compound & space group & system & lab value & functional & remark & result \\
\hline
Th3P4-type La$_{3}$S$_{4}$ & - & - & volume = 23.52 Å³/atom (diffraction) & vdW-DF3-opt2 & - & volume 23.3 Å³/atom \\
nickelous carbonate & #167 & - & formation enthalpy = -162.7 kcal/mol (298 K) & r2SCAN+U & - & energy of formation -1.51 eV/atom \\
monoclinic TaNi$_{3}$ & - & - & - & AM05 & - & energy of formation -0.39 eV/atom \\
monoclinic zinc diarsenide & - & - & band gap = 0.9 eV (298 K) & r2SCANh & - & calculated least direct gap 0.97 eV \\
thiospinel manganese thiochromite & - & - & - & r2SCAN+D4 & - & energy of formation -1.15 eV/atom \\
GaNb4S8 & F-43m & - & - & r2SCAN+D3 & - & spin moment of Nb 0.00 μB \\
Pd$_{2}$Ga & #62 & - & volume = 14.43 Å³/atom (295 K, diffraction) & revPBE+D3 & - & volume 14.2 Å³/atom \\
Heusler Co2MnSi & Fm-3m & - & a = 5.654 Å (bulk) & HSE06+D3 & - & lattice constant a 5.529 Å \\
spodumene (LiAlSi$_{2}$O$_{6}$) & - & - & a = 9.466, b = 8.394, c = 5.22 Å (295 K, synchrotron powder XRD, on the paper's own axes) & PBE+D3 & - & lattice constant a 9.544 Å; lattice constant b 8.394 Å; lattice constant c 5.237 Å; cell angle β 110.49 degrees \\
Pb4V2O4(Se2O5)(SeO3)4 & Fdd2 & - & volume = 15.07 Å³/atom (296 K, diffraction) & vdW-DF-cx & - & volume 14.8 Å³/atom \\
wurtzite zinc monoxide & - & - & shear modulus = 44 GPa (wurtzite, ceramic), Young's modulus = 120 GPa (303 K), Poisson's ratio = 0.34, C11 = 209.7 GPa (single crystal), C12 = 121.1 GPa (single crystal, 300 K), C13 = 105.1 GPa (single crystal, 300 K) & rVV10 & - & isotropic shear modulus 40.3 GPa; isotropic Young's modulus 110 GPa; isotropic Poisson's ratio 0.361; elastic constant C11 188 GPa; elastic constant C12 110 GPa; elastic constant C13 94.7 GPa \\
O'3-NaNiO2 & C2/m & - & bulk modulus = 119.6 GPa (monoclinic Jahn-Teller distorted layered, 290 K, high-pressure neutron powder diffraction) & r2SCAN+U & - & bulk modulus 126 GPa \\
AlB2-type vanadium diboride & - & - & Young's modulus = 510 GPa & PBE+D3 & - & isotropic shear modulus 264 GPa; isotropic Young's modulus 613 GPa; isotropic Poisson's ratio 0.162; elastic constant C11 725 GPa; elastic constant C12 123 GPa; elastic constant C13 134 GPa \\
B20 RuGe & #198 & - & - & LAK & - & energy of formation -0.28 eV/atom \\
rock salt titanium(III) nitride & - & - & a = 4.22 Å & revPBE+D3 & - & lattice constant a 4.185 Å \\
pyrite-type manganese diselenide & - & on the r2SCAN structure & - & CAM-B3LYP & - & calculated least direct gap 4.69 eV \\
vacancy-ordered double perovskite rubidium hexabromostannate(IV) & - & - & - & PBE+D3 & - & volume 33.9 Å³/atom \\
monoclinic TlGaSe2 & C2/c & - & volume = 28.00 Å³/atom (diffraction) & HSE06 & - & volume 29.4 Å³/atom \\
α-P4S3 & Pnma & - & a = 10.456, b = 9.548, c = 13.625 Å (diffraction, on the paper's own axes) & r2SCAN+D4 & - & lattice constant a 10.477 Å; lattice constant b 9.603 Å; lattice constant c 13.778 Å \\
thallium selenide iodide & #128 & - & band gap = 1.86 eV & HSE06, corrected for spin-orbit coupling & - & calculated least direct gap 2.00 eV \\
chalcopyrite copper aluminium disulphide & - & on the r2SCAN structure & band gap = 3.49 eV (chalcopyrite, direct) & mTASK & - & calculated least direct gap 2.96 eV \\
Fe$_{2}$BP$_{3}$O$_{12}$ & #176 & - & - & optB86b-vdW & in its own antiferromagnetic order & net moment 0.00 μB/atom \\
blythite (Mn$_{5}$Si$_{3}$O$_{12}$) & - & - & - & LDA & - & spin moment of Mn 4.15 μB \\
barium zinc fluoride & #36 & - & a = 4.194, b = 14.539, c = 5.84 Å (150 K, diffraction, on the paper's own axes) & revPBE+D3 & - & lattice constant a 4.245 Å; lattice constant b 14.883 Å; lattice constant c 5.936 Å \\